tetragonal SnCd₄S₃Te₂ (space group I4mm, no. 107), with the lattice vectors of Pb₄SnS₃Te₂ / DFT (PBE) / density of states within about 0.2 eV of the Fermi level 0.157 states/eV per atom
zinc-blende InP (space group F-43m), +1.2% shear strain between [110] and [001] / Vashishta (force field) / lowest optical phonon at the zone centre (negative if imaginary) 319.4 cm⁻¹
orthorhombic SnHf₂SiO₈ (space group Pmmm, no. 47) / SevenNet-0 (machine-learned potential) / lowest optical phonon at the zone centre (negative if imaginary) -183.2 cm⁻¹
rhombohedral Co₇Mo₃Ti₃ (space group R3m, no. 160) / DFT (PBEsol) / volume 12.3 Å³ per atom
monoclinic Zn₃SSeTe (space group Cm, no. 8) / DFT (PBE) / shortest distance from Zn to its first shell of neighbours 2.362 Å / longest distance from Zn to its first shell of neighbours 2.654 Å
orthorhombic MoW₂O₉ (space group Cmmm, no. 65) / DFT (PBE) / volume 14.0 Å³ per atom
WReS2Se2 (space group P3m1) / DFT-LDA / density of states at the Fermi level 0.549 states/eV per atom
wurtzite zinc monosulfide (space group P6₃mc, no. 186) / Stillinger-Weber (force field) / shear modulus (Hill average) 22.24 GPa / Young's modulus (Hill average) 61.03 GPa / elastic constant C11 111.2 GPa / elastic constant C12 64.92 GPa / elastic constant C13 63.11 GPa / elastic constant C33 111.3 GPa [experiment: shear modulus 33.3 GPa (single crystal), Young's modulus 87.3 GPa (single crystal), C11 131.2 GPa, C12 66.3 GPa, C13 50.9 GPa, C33 138 GPa (single crystal, ultrasonic)]
orthorhombic TaZr₂HfSi₄ (space group Pmm2, no. 25) / DFT (PBE) / volume 17.6 Å³ per atom
WMoS4 (space group P-6m2) / rev-vdW-DF2 / volume 18.0 Å³ per atom
orthorhombic Mo₃VGe₄Si₄ (space group Imm2, no. 44), +2.4% (001) biaxial strain / DFT (PBE) / lattice constant a 4.722 Å / lattice constant b 9.445 Å / lattice constant c 8.007 Å / density 6.897 g/cm³ / mean distance to the nearest neighbour 2.625 Å / shortest distance from Si to its first shell of neighbours 2.586 Å
monoclinic Sn₂GeSi₅ (space group Cm, no. 8) / GFN1-xTB (tight binding) / shear modulus (Hill average) 30.64 GPa / Young's modulus (Hill average) 77.00 GPa
MnFeAs (space group P-62m) / DFT (PBE) / volume 13.0 Å³ per atom [experiment: volume 13.38 Å³/atom (diffraction)]
GeIn₂STe₃, two-dimensional (2D) nanosheet / DFT-LDA / formation energy -0.23 eV per atom
monoclinic Sn₅GeSi₁₀ (space group P2, no. 3), -1% (100) biaxial strain / GFN1-xTB (tight binding) / energy relative to the unstrained cell 1.375 meV/atom / mean in-plane stress, positive in tension -0.908 GPa
rutile GeO2 (space group P42/mnm), -3.6% uniaxial strain along [001] / DFT (PBEsol) / energy relative to the unstrained cell 17.67 meV/atom / uniaxial stress, positive in tension -16.92 GPa
rhombohedral MoRuN₂ (space group R3̄m, no. 166) / DFT (PBEsol) / density of states within about 0.2 eV of the Fermi level 0.722 states/eV per atom / mean Fermi velocity 4.554 10⁵ m/s
Pb2ZrTiO6 (space group I4mm) / DFT (PBE) / calculated smallest direct gap 2.802 eV
RuCoNi2Si8 (space group Cmmm) / PET-OMAD-S (machine-learned potential) / volume 13.3 Å³ per atom
sulvanite copper niobium sulfide (space group P4̄3m, no. 215) / r2SCAN meta-GGA / calculated smallest direct gap 2.268 eV
rhombohedral TlCuF₄ (space group R3̄m, no. 166) / LDA (VWN) / density of states within about 0.2 eV of the Fermi level 0.770 states/eV per atom / largest spin moment on one atom 0.000 μB
orthorhombic Sn₃In₅Cu₃Sb (space group Amm2, no. 38), with the lattice vectors of Au₃In₅Sn₃Sb / DFT (PBEsol) / mean distance to the nearest neighbour 2.812 Å / mean distance from the Cu site to its 8 nearest neighbours 2.847 Å
tetragonal K₆O₂BrI (space group P4/mmm, no. 123) / HSE06@PBE / calculated smallest direct gap 2.390 eV
hexagonal Ni₆WTa (space group P6̄m2, no. 187), -1.6% (0001) biaxial strain / PET-OMat-S (machine-learned potential) / energy relative to the unstrained cell 9.647 meV/atom / mean in-plane stress, positive in tension -8.206 GPa
tetragonal NaGe₅ (space group P4̄2₁m, no. 113), ε_[110] = -1%, uniaxial / r2SCAN meta-GGA / density of states within about 0.4 eV of the Fermi level 0.177 states/eV per atom / uniaxial stress, positive in tension -1.425 GPa
Bi2Sb2SeS2Te3, sheet / r2SCAN meta-GGA / electron affinity 4.70 eV
BaSi2 (space group R-3m) / MACE-MPA-0 (machine-learned potential) / volume 26.4 Å³ per atom [experiment: BaSi2 (P-3m1): volume 25.20 Å³/atom (diffraction)]
CrF2 (space group P21/c), +2.25% uniaxial strain along [100], other dimensions held / DFT (PBE) / net magnetic moment 1.33 μB per atom
trigonal Zn₅Cd₃S₈ (space group P3m1, no. 156), ε_[11̄00] = +1%, uniaxial / Stillinger-Weber (force field) / energy relative to the unstrained cell 0.727 meV/atom / uniaxial stress, positive in tension 1.095 GPa
monoclinic Ta₂LiKO₆ (space group C2, no. 5), +2% (010) biaxial strain / DFT (PBEsol) / mean electron effective mass 1.88 electron masses
tetragonal BaLi₄Se₂I₂ (space group P4/mmm, no. 123) / MACE-MPA-0 (machine-learned potential) / formation energy -1.37 eV per atom
orthorhombic Hg₄Se₃Te (space group Pmm2, no. 25) / r2SCAN meta-GGA / volume 31.1 Å³ per atom